SnIn4 [#12], biaxially strained by -1.5% in the (001) plane; HSE06; theoretical band gap 0.0 eV
TiTa2Al2 [P4/mbm]; HSEsol+SOC; theoretical band gap 0.0 eV
RbIn2TlSe4 [P-6m2]; DSH+SOC; theoretical band gap 1.3 eV
Sc4ZnCdO8 [#216], at the lattice parameters of CdZnIn4O8; rSCAN; theoretical band gap 3.4 eV
InZnPt [#216]; HSE06; theoretical band gap 0.0 eV
SnGe3S4 [Pm], on the lattice of SnGe3Se4; mTASK; theoretical band gap 2.2 eV [measured: Ge0.75Sn0.25S (Pnma): band gap = 1.4 eV (nanostructure, diffuse reflectance)]
Cu2MgSiS4 [#121], biaxially strained by +2.25% in the (001) plane; ωB97X; theoretical band gap 7.6 eV [measured: unstrained Cu2MgSiS4 (Pmn21): band gap = 3.2 eV (powder, UV/Vis/NIR diffuse reflectance)]
ordered Sn0.5Ge2.5Pb [#35]; GGA-PBEsol; theoretical band gap 0.0 eV
Mg2SiS4 [#227]; HSE12; theoretical band gap 2.6 eV
PbCdCu2S2Te2 [#42], at p = 2 GPa; r2SCAN+rVV10; theoretical band gap 0.0 eV
SnRhIrHf [#119]; rSCAN; theoretical band gap 0.0 eV
AuCsTe3 [#15]; DD-RSH-CAM+SOC; theoretical band gap 1.4 eV
GaNi2Ta [#123], at the lattice parameters of VNi2Ga; HISS; theoretical band gap 0.0 eV
cotunnite (PbCl2) [Pnma]; LDA; theoretical band gap 3.6 eV [measured: band gap = 4.88 eV (orthorhombic, 298 K)]
In2CdSiAs4 [#121]; LDA; theoretical band gap 0.2 eV
ordered PbSe0.5Te0.5 [#25]; HISS; theoretical band gap 0.9 eV [measured: PbSe0.5Te0.5 (alloy, Fm-3m): band gap = 0.3 eV (300 K, optical gap)]
TlRb2I3 [#71], biaxially strained by +1.5% in the (001) plane; HISS+SOC; theoretical band gap 3.8 eV
HfAg2BaSe3S [#1]; AM05; theoretical band gap 1.1 eV
Mo3Nb2 [#12]; rSCAN; theoretical band gap 0.0 eV
CuTa2As4 [#115], at the lattice parameters of Zr2CuAs4; TASK; theoretical band gap 0.0 eV
RbK2ReO4 [I-4], at 10 GPa; GW (G₀W₀@r2SCAN); theoretical band gap 5.0 eV
MgSr5S6 [#12], uniaxial strain ∥ [010]: +2.4%, transverse dimensions constant; GLLB-SC; theoretical band gap 5.0 eV
CdCaH2O2F2 [#6]; rMS-RPBEl; theoretical band gap 3.6 eV
D019 InNi3, -0.8% axial strain in the [1-100] direction; LDA; theoretical band gap 0.0 eV [measured: unstrained InNi3 (P63/mmc): band gap = 0 eV (a metal, no gap)]